DFT results

GGA-PBE predicts that Al3Ga2InSb6 (space group P31m) (-1.2% strain applied along the [0001] axis) (remark: doubtful: the gap is so narrow that the bands may be inverted) has a directionally averaged hole effective mass (harmonic mean) of 0.089 mₑ.

DFT-LDA gives Mg2Bi (space group P6/mmm) (remark: doubtful) a density of states within about 0.2 eV of the Fermi energy of 0.553 states/eV per atom and a mean carrier speed at the Fermi energy of 8.800 10⁵ m/s.

MACE-MPA-0 (machine-learned potential) gives ordered Mg0.4Zn0.6O (space group R3m) (remark: without LO-TO splitting) a maximum zone-center phonon frequency (no LO-TO splitting) of 563 cm^-1.

DFT-LDA predicts that a sheet of NiPS4 has an E_f of -0.30 eV/atom.

MACE-MPA-0 (machine-learned potential) predicts that ordered Mg0.25Zn0.75Se (space group Pm) has a Hill shear modulus of 21.71 GPa, an E_VRH of 57.26 GPa, a Poisson's ratio from the Hill-averaged bulk and shear moduli of 0.319, a longitudinal wave velocity of the polycrystalline aggregate of 4.252 km/s, a transverse elastic wave velocity in the polycrystal of 2.192 km/s and a Debye characteristic temperature from elastic data of 251.1 K.

HSE06@PBE predicts that hexagonal AlO3Y (uniaxial ε_[1-100] = -2.4%, ε⊥ = 0) has a calculated smallest direct gap of 5.921 eV.

mBJ gives HfSi3C4 (space group P3m1) (at 3 GPa) a directionally averaged hole effective mass (harmonic mean) of 0.499 mₑ.

PBE+D3 gives Ag2S (space group Pn-3m) (remark: doubtful) a single-crystal elastic constant C44 of 4.38 GPa and a Poisson's ratio from the Hill-averaged bulk and shear moduli of 0.476.

GGA-PBEsol gives SnTi2 (space group P63/mmc) ((0001) in-plane biaxial strain of +0.5%) a strain along the (0001) plane normal of -0.170 %.

MACE-MPA-0 (machine-learned potential) predicts that FeB-type SiTi has an E_f of -0.77 eV/atom. Experiment gives it a formation enthalpy of -164.6 kJ/mol, or -0.853 eV/atom (298 K).

GGA-PBEsol gives NNb (space group I41md) a single-crystal elastic constant C33 of 654.8 GPa, a single-crystal elastic constant C44 of 227.8 GPa, a Poisson's ratio from the Hill-averaged bulk and shear moduli of 0.204, a longitudinal wave velocity of the polycrystalline aggregate of 8.983 km/s, a transverse elastic wave velocity in the polycrystal of 5.477 km/s and a Debye characteristic temperature from elastic data of 818.5 K. Experiment gives NNb (hexagonal epsilon-NNb, P63/mmc) a Poisson's ratio of 0.272 (ceramic, 300 K, ultrasonic interferometry), a longitudinal speed of sound of 8.77 km/s (ceramic, 300 K, ultrasonic interferometry), a transverse speed of sound of 4.91 km/s (ceramic, 300 K, ultrasonic interferometry) and a Debye temperature of 738 K (ceramic, 300 K, from elastic constants, ultrasonic interferometry).

PBE+D2 predicts that TiO2 (space group P3221) has an atomic volume of 19.8 A^3/atom. As measured, TiO2 (P42/mnm) has a volume of 10.40 Å³/atom (diffraction).

CHGNet 0.3.0 (machine-learned potential) predicts that MgSi2 (space group R-3m) has an atomic volume of 19.5 A^3/atom.

PET-OMat-S (machine-learned potential) gives calcite-type BGaO3 an atomic volume of 8.9 A^3/atom. In experiments on BGaO3 (R-3c), the volume is 8.53 Å³/atom (100 K, diffraction).

GGA-PBE predicts that Al3N4Y (space group Cmmm) (biaxially strained by +3% in the (001) plane, cell otherwise fixed) has a lowest Γ-point phonon frequency excluding acoustic modes (imaginary reported as negative) of -75.85 cm^-1 and a mean electronic dielectric constant ε∞ of 7.280.

SevenNet-l3i5 (machine-learned potential) predicts that ordered Ga0.5Al0.5N (space group P3m1) has an atomic volume of 11.2 A^3/atom.

MACE-MPA-0+D3(BJ) (machine-learned potential) predicts that LiMnO2 (space group P-1) ((001) in-plane biaxial strain of -1.5%) has an atomic volume of 9.3 A^3/atom. As measured, unstrained LiMnO2 (Pmmn) has a volume of 9.23 Å³/atom (diffraction).

PBE+D3(BJ) gives ordered Ga0.75Al0.25N (space group Pm) a directionally averaged hole effective mass (harmonic mean) of 0.541 mₑ.

GGA-PBE gives ordered CdS0.125Se0.875 (space group Pm) (shear strain of +6.75% between the [100] and [001] directions) a directionally averaged hole effective mass (harmonic mean) of 0.228 mₑ.

DFT-LDA predicts that AgPtRu2 (space group P3m1) (at 4 gigapascals) has a density of states within about 0.4 eV of the Fermi energy of 0.657 states/eV per atom.

HSE gives ilmenite-type MgGeO3 (space group R-3) a calculated band gap of 5.82 eV. Measurements on MgGeO3 (Pbca) find an optical gap of 5.68 eV (polycrystal, 295 K, diffuse reflectance).

DFT-LDA predicts that AlGaMgSe4 (space group I-4) (at 2 gigapascals) has an atomic volume of 23.2 A^3/atom.

HSE gives Ge2BiIn3Te8 (space group Pm) a calculated band gap of 0.00 eV.

PBE0 predicts that rocksalt INa has a calculated smallest direct gap of 5.649 eV. In the lab, INa (Fm-3m) shows a band gap of 5.86 eV.

r²SCAN+D3(BJ) gives a 2D sheet of Ga6S3Se2Te (uniaxially strained by -1.6% along a shortest lattice vector) (remark: doubtful) an E_vac − E_CBM of 3.85 eV.

r²SCAN gives Ba3O9Ti2Zr (space group Pmm2) (at 3 gigapascals) an atomic volume of 13.4 A^3/atom.

GGA-PBEsol predicts that HfTa (space group P4/mmm) (remark: without LO-TO splitting) has a maximum zone-center phonon frequency (no LO-TO splitting) of 99 cm^-1.

r²SCAN+rVV10 predicts that ordered CdS0.2Se0.6Te0.2 (space group Imm2) has an E_f of -0.69 eV/atom.

MACE-MPA-0+D3(BJ) (machine-learned potential) gives ordered Sn0.5625Si0.4375 (space group Cm) ((001) in-plane biaxial strain of +2.4%) an atomic volume of 27.9 A^3/atom.

GFN1-xTB (tight binding) gives wurtzite InAs (space group P63mc) a Hill shear modulus of 14.51 GPa, an E_VRH of 39.90 GPa, a single-crystal elastic constant C11 of 73.37 GPa, a single-crystal elastic constant C12 of 44.76 GPa, a single-crystal elastic constant C13 of 38.09 GPa and a single-crystal elastic constant C33 of 91.09 GPa. As measured, InAs (F-43m) has a shear modulus of 30.5 GPa (isotropic average) and a Young's modulus of 74 GPa.

SevenNet-l3i5 (machine-learned potential) gives Ag2NaNbS4 (space group I-42m) a lowest Γ-point phonon frequency excluding acoustic modes (imaginary reported as negative) of 39.24 cm^-1.

PET-OMAD-S (machine-learned potential) predicts that Ruddlesden-Popper Sr2ZrO4 (space group I4/mmm) has an atomic volume of 15.2 A^3/atom.